B-tantalum(V) oxide (C2/c, monoclinic) was studied in HSE06 hybrid DFT, where its calculated smallest valence-to-conduction band gap at the same k-point equals 4.853 eV. Experimentally, Ta2O5 (Amm2) has a band gap of 4.0 eV (powder, diffuse reflectance).
Within SG4, the (100) surface of Cd4ZnS5 (Imm2) (8.1 Å film) is found to have a calculated smallest valence-to-conduction band gap at the same k-point of 1.806 eV.
ordered SnS0.25Se1.75 (Cm, monoclinic) was studied in HSE06+D3(BJ), where its calculated smallest valence-to-conduction band gap at the same k-point equals 1.465 eV.
A (001) film of BaMgS2 (about 9 Å thick (on the ordered crystal's own axes), with Pb for the outermost Ba) was studied in HISS, where its calculated smallest valence-to-conduction band gap at the same k-point equals 2.731 eV.
Within HSE06 hybrid DFT, the strontium orthovanadate (100) surface (C2, monoclinic) (8.7 Å film) is found to have a calculated smallest valence-to-conduction band gap at the same k-point of 4.708 eV. As measured, bulk Sr3V2O8 (rhombohedral, R-3m) has an optical gap of 3.85 eV (fundamental absorption boundary, optical absorption).
the LiZrRhPb (110) surface (F-43m, cubic) (9.2 Å film) was studied in HSE06 hybrid DFT, where its calculated smallest valence-to-conduction band gap at the same k-point equals 0.312 eV.
the MgSi2O5 (001) surface (Cmcm, orthorhombic) (4.8 Å film) was studied in HSE12s, where its calculated smallest valence-to-conduction band gap at the same k-point equals 5.093 eV.
the Cs2CaF4 (001) surface (I4/mmm, tetragonal) (7.4 Å film) was studied in r2SCAN meta-GGA (remark: doubtful), where its calculated smallest valence-to-conduction band gap at the same k-point equals 6.139 eV.